## monoclinic Ge₂BiSbSe₅ (Cm)
PBEsol results
remark: without LO-TO splitting
ω_max(Γ): 187 1/cm

## orthorhombic Pt₅Al (Cmmm)
PBEsol results
remark: without LO-TO splitting
ω_max(Γ): 253 1/cm

## tetragonal Hf₂GaSb₃ (P4̄m2), 3 GPa
HISS results
remark: without LO-TO splitting
ω_max(Γ): 212 1/cm

## Zr2CoIr3In2 (C222)
HSE06 results
remark: without LO-TO splitting
ω_max(Γ): 257 1/cm

## monoclinic Sr₂SeS₂ (C2/m)
r2SCAN+D4 results
remark: without LO-TO splitting
ω_max(Γ): 260 1/cm

## tetragonal WMoVCrC₂ (P4mm)
HSE06 results
remark: without LO-TO splitting
ω_max(Γ): 654 1/cm

## trigonal Ba₃Au₂Zn₂As₄ (P3̄m1), ε_[11̄00] = +1.5%, uniaxial
BEEF-vdW results
remark: without LO-TO splitting
ω_max(Γ): 190 1/cm

## monoclinic CaZrSn₂O₇ (C2)
r²SCAN results
remark: without LO-TO splitting
ω_max(Γ): 842 1/cm

## tetragonal SrMg₂SnSi (I4mm)
PBEsol results
remark: without LO-TO splitting
ω_max(Γ): 310 1/cm

## tetragonal TiCu₃ (I4/mmm), cell parameters taken from TiAl₃
r²SCAN results
remark: without LO-TO splitting
ω_max(Γ): 189 1/cm

## tetragonal Sn₄C₅ (I4/m)
HSE06 results
remark: without LO-TO splitting
ω_max(Γ): 546 1/cm

## GeSc2STe3 (R3m), +1% biaxial strain in the (0001) plane, other dimensions held
rVV10 results
remark: without LO-TO splitting
ω_max(Γ): 259 1/cm

## tetragonal NbFe₂ (I4/mmm)
PET-OMat-S (machine-learned potential) results
remark: without LO-TO splitting
ω_max(Γ): 251 1/cm

## Ga5P2As2Sb (I-4m2)
r²SCAN results
remark: without LO-TO splitting
ω_max(Γ): 354 1/cm

## orthorhombic MnFeB₂ (Amm2)
PBEsol results
remark: without LO-TO splitting
ω_max(Γ): 772 1/cm

## hexagonal CaCu₂Si (P6₃/mmc)
PBEsol results
remark: without LO-TO splitting
ω_max(Γ): 347 1/cm

## rhombohedral CoTaO₃ (R3̄), cell parameters taken from CoVO₃
PBEsol results
remark: without LO-TO splitting
ω_max(Γ): 689 1/cm

## rhombohedral La₂PtAl₃ (R3̄m), 2 GPa
r²SCAN results
remark: without LO-TO splitting
ω_max(Γ): 322 1/cm

## trigonal In₂AlNAs₂ (P3m1)
r²SCAN results
remark: without LO-TO splitting
ω_max(Γ): 688 1/cm

## trigonal HfWTiN₃ (P3̄m1)
PBEsol results
remark: without LO-TO splitting
ω_max(Γ): 582 1/cm

## tetragonal TaNbW₃ (I4mm)
SevenNet-l3i5 (machine-learned potential) results
remark: without LO-TO splitting
ω_max(Γ): 189 1/cm

## trigonal NbTi₃Sb₂P₂ (P3m1), uniaxial ε_[0001] = +3%, ε⊥ = 0
PET-OMat-S (machine-learned potential) results
remark: without LO-TO splitting
ω_max(Γ): 392 1/cm

## cubic Zn₃PtSn₈ (Pm3̄m)
r²SCAN results
remark: without LO-TO splitting
ω_max(Γ): 148 1/cm

## orthorhombic ZnV₂O₆ (Amm2), under biaxial strain of +1% in the (001) plane
PBEsol results
remark: without LO-TO splitting
ω_max(Γ): 1064 1/cm
lab value: unstrained ZnV2O6 (C2/m): highest zone-centre phonon 914 cm⁻¹ (powder, Raman)

## MnP-type PdSi (Pnma), -3.6% uniaxial strain along [001]
PBEsol results
remark: without LO-TO splitting
ω_max(Γ): 384 1/cm

## orthorhombic GeGa₂O₄ (Ama2), +2% (010) biaxial strain, out-of-plane dimension fixed
r²SCAN results
remark: without LO-TO splitting
ω_max(Γ): 881 1/cm

## AlAsO4 (Cmmm)
PBEsol results
remark: without LO-TO splitting
ω_max(Γ): 826 1/cm

## monoclinic SrAs₂O₆ (C2/m)
r²SCAN results
remark: without LO-TO splitting
ω_max(Γ): 853 1/cm

## α-NaFeO2-type SrHfN2 (R-3m)
PBEsol results
remark: without LO-TO splitting
ω_max(Γ): 604 1/cm

## In4NPAs2 (P3m1)
HSE06 results
remark: without LO-TO splitting
ω_max(Γ): 512 1/cm

## InMnP (P4/nmm), on the lattice of MgMnP
PBEsol results
remark: without LO-TO splitting
ω_max(Γ): 425 1/cm

## monoclinic CsGaS₂ (C2)
PBEsol results
remark: without LO-TO splitting
ω_max(Γ): 390 1/cm